AlGa₃N₄ [P4̄3m], [001] axis strained by +1.6%, remaining dimensions unchanged
functional: HSE
calculated lowest direct band-gap energy E_dir: 3.486 eV
experiment: AlGa3N4 (alloy, P63mc): band gap 3.95 eV (film, 106 nm, 300 K, spectroscopic ellipsometry)

Ga₃P₂Sb [Cm], in the unit cell of Ga₃As₂Sb
functional: HSE12
calculated lowest direct band-gap energy E_dir: 0.566 eV
experiment: Ga3P2Sb (alloy, F-43m): band gap 1.65 eV (film)

RhScTe [F4̄3m], (001) plane strained biaxially by +2.25%, remaining dimensions unchanged
functional: HSE
calculated lowest direct band-gap energy E_dir: 0.716 eV
strain-induced change in total energy: 17.05 meV/atom
mean in-plane normal stress in the tension-positive convention: 5.644 GPa

c-hafnium(IV) nitride, +1.5% [110] uniaxial strain
functional: HSE
calculated lowest direct band-gap energy E_dir: 1.923 eV
experiment: unstrained Hf3N4 (I-43d): band gap 1.8 eV (at an unstated temperature, by x-ray absorption and emission)

AlB₂InN₄ [Pm]
functional: MS1
calculated lowest direct band-gap energy E_dir: 2.383 eV

AlB₂LaO₆ [R3̄]
functional: HSE
calculated lowest direct band-gap energy E_dir: 7.136 eV

KNa₂Sb [Fm3̄m]
functional: HSE06@PBE
calculated lowest direct band-gap energy E_dir: 1.448 eV
experiment: band gap 1.0 eV

Bi₄O₇ [P1̄]
functional: HSE
calculated lowest direct band-gap energy E_dir: 2.522 eV
experiment: band gap 1.89 eV (optical gap quoted from earlier work)

CuNbO₃ [C2/m], +3% biaxial strain parallel to (100)
functional: HSE
calculated lowest direct band-gap energy E_dir: 2.435 eV
strain-induced change in total energy: 8.095 meV/atom
mean in-plane normal stress in the tension-positive convention: 3.127 GPa
experiment: unstrained CuNbO3 (C2/m): smallest direct gap 2.09 eV (powder, diffuse reflectance)

AsB₃PSb [P3m1], (0001) plane strained biaxially by -2.25%, remaining dimensions unchanged
functional: r2SCAN0
calculated lowest direct band-gap energy E_dir: 3.362 eV

B3N2P [I-4m2], -0.8% uniaxial strain along [110]
functional: HSE
calculated lowest direct band-gap energy E_dir: 2.602 eV

GaIn₄Sb₅ [Imm2], -1.2% biaxial strain parallel to (001)
functional: r²SCAN
remark: doubtful: the gap is so narrow that the bands may be crossed or inverted
calculated lowest direct band-gap energy E_dir: 0.055 eV
experiment: unstrained Ga0.2In0.8Sb (alloy, F-43m): band gap 0.23 eV (polycrystal, 300 K, electrical and optical)

B₂Cl₃I₃ [Pm], P = 3 GPa
functional: MGGAC
calculated lowest direct band-gap energy E_dir: 3.603 eV

Ag₂MgSiTe₄ [I4̄]
functional: r2SCAN+rVV10
calculated lowest direct band-gap energy E_dir: 1.304 eV

AsBiCa₂K₂ [P4mm], -0.75% biaxial strain parallel to (001)
functional: r²SCAN
calculated lowest direct band-gap energy E_dir: 1.553 eV

arsenic triselenide [P3̄m1], (0001) plane strained biaxially by +2.4%, remaining dimensions unchanged
functional: rVV10
calculated lowest direct band-gap energy E_dir: 0.272 eV
experiment: unstrained As2Se3 (phase not stated): smallest direct gap 2.2 eV (single crystal, optical absorption and photoconduction)

AsLi₆Sb [P6̄m2]
functional: LDA
calculated lowest direct band-gap energy E_dir: 1.665 eV

AlAuHf [F4̄3m]
functional: HSE
calculated lowest direct band-gap energy E_dir: 1.054 eV

IBr3 [P-1]
functional: DD-RSH-CAM
calculated lowest direct band-gap energy E_dir: 3.064 eV

BiTaO4 [I41/amd]
functional: LAK
calculated lowest direct band-gap energy E_dir: 4.041 eV
experiment: BiTaO4 (P-1): band gap 2.77 eV (powder, UV-visible diffuse reflectance)

Ga3B2As4Sb [Imm2]
functional: HSE
remark: doubtful
calculated lowest direct band-gap energy E_dir: 0.295 eV

GeO₄Si [P2/c]
functional: B1WC
calculated lowest direct band-gap energy E_dir: 5.131 eV

SiTe2 [I-42d], -0.8% uniaxial strain along [001]
functional: HSE
calculated lowest direct band-gap energy E_dir: 2.237 eV

AsB₂Sb [R3m], -1.5% [11̄00] uniaxial strain
functional: GLLB-SC
calculated lowest direct band-gap energy E_dir: 1.553 eV